Computed values

According to r2SCANh, Sn3GeO5 [Cc] (no spin) has a calculated electronic band gap of 2.56 eV.

At the r2SCAN meta-GGA level, Mg₃WN₄ [Pmn2₁] shows a calculated density of 5.05 g/cm^3, a decomposition energy (negative if stable) of -153 meV per atom and a cohesive energy of the solid of 5.11 eV atom⁻¹.

According to r2SCAN meta-GGA, calcium ferrite-type CaAl₂O₄ has an E_f of -3.29 eV atom⁻¹. In the lab, CaAl2O4 (P21/c) shows a formation enthalpy of -2320 kJ/mol (298 K, thermochemical tables).

At the DFT (PBEsol) level, a (2 1 0)-oriented ZrWSi surface [Pnma] shows a specific surface energy of 2.44 J/m^2.

At the r2SCAN meta-GGA level, the (101) surface of YRuB2 [Pnma] (remark: on (101), O next to Y, H to Ru) shows a dissociation barrier of adsorbed H₂O (r2SCAN) of 0.13 eV and an ETS(H₂O dissociation, r²SCAN) of -0.812 eV.

According to the study of a defect (r2SCAN+rVV10, against HSE06's band edges, with one trapped carrier's self-interaction removed), Ga on Sn's site in 4H-SnS2 [P63mc] has a defect formation energy E_f (EF at midgap, most favorable chemical potentials) of 1.10 eV.

According to r2SCAN meta-GGA, a (1 0 1)-oriented zinc oxysulfate surface [P2₁/m] has an E_vac − E_VBM of 7.79 eV.

At the HSE06 hybrid DFT level, Sr₅Au₂O₈ [I4/mmm] shows a calculated electronic band gap of 2.98 eV.

According to r2SCAN meta-GGA, a (1 1 0)-oriented YNiRh₂B surface [P4/mmm] (spin-restricted) has a workfunction of 3.63 eV.

According to r2SCAN meta-GGA, stannite Ag₂ZnSiS₄ has a calculated density of 4.37 g/cm^3, a decomposition energy (negative if stable) of 34 meV per atom and a cohesive energy of the solid of 3.54 eV atom⁻¹. In the lab, Ag2ZnSiS4 (monoclinic, Pc) shows a density of 4.366 g/cm³ (calculated from X-ray cell).

At the r2SCAN+U+rVV10 level, a (1 0 -1)-oriented trivanadium pentoxide surface [P2/c] shows a specific surface energy of 1.65 J/m^2.

At the r2SCAN0 level, Rb₁₆Hg₇MnF₃₂ [P4/mmm] shows a calculated density of 5.11 g/cm^3 and a decomposition energy (negative if stable) of 14 meV per atom.

At the r2SCANh level, Cu₄Al₄MoO₄(SO₄)₇ [Cm] shows a calculated electronic band gap of 2.79 eV.

According to DD-r2SCANH, wurtzite silicon carbide has a lowest direct band-to-band transition energy minus band gap in DD-r2SCANH of 1.94 eV.

At the r2SCAN meta-GGA level, TcSi₁₅C₁₆ [I-43m] shows a calculated density of 3.51 g/cm^3, a decomposition energy (negative if stable) of 128 meV per atom and a cohesive energy of the solid of 6.36 eV atom⁻¹.

At the r2SCAN meta-GGA level, Hg16Cd15MoO16Se16 [P1] shows a G-modulus of 13 GPa and a modulus of elasticity of 35 GPa.

According to r2SCAN meta-GGA, Tl₃BSe₃ [P2₁/m] has a minimum anti-site pair energy of 1.58 eV.

At the r2SCAN meta-GGA level, interstitial phosphorus (Pᵢ) in Pt₉Zn₂Sb [P4/mmm] shows a P–host binding energy for a single guest atom of -0.21 eV, a volume change on inserting one P atom of 26.7 Å3 and a Δμ_tot of the cell upon incorporation of a single P atom of 0.00 μ_B.

According to HSE06 hybrid DFT, SrSmAl₃O₇ [Cmm2] (remark: 4f levels left out) has a calculated minimum direct energy gap of 6.20 eV.

According to r2SCAN meta-GGA, Ba(O2)2 [C2/c] (remark: the magnetic order is undecided) has a maximum local moment m_max of 0.42 μ_B, a magnetization of 0.32 T and a FM stabilisation energy against the most favourable competing order of 3 meV per magnetic atom.

At the r2SCAN+rVV10 level, calcium nitride chloride [R-3m] shows a cell volume per atom of 18.7 Å³/atom.

At the r2SCAN meta-GGA level, a neutral oxygen vacancy (VO) in mercury(II) tellurite [P-1] shows a total magnetic moment change ΔM upon vacancy formation of 0.00 μ_B.

At the r2SCANh level, ordered In₀.₅Al₀.₅P [P-4m2] shows a cell volume per atom of 22.8 Å³/atom.

According to r2SCAN meta-GGA, TmNi₂Ge₂ [I4/mmm] has a crystal elongation from the Wulff construction of 1, an ECS flatness of 1.46, a weighted surface energy of the Wulff shape of 1.32 J/m^2, a formation energy E_f of 5 nm NPs of -0.528 eV atom⁻¹ and a particle sphericity from the Wulff construction of 0.90.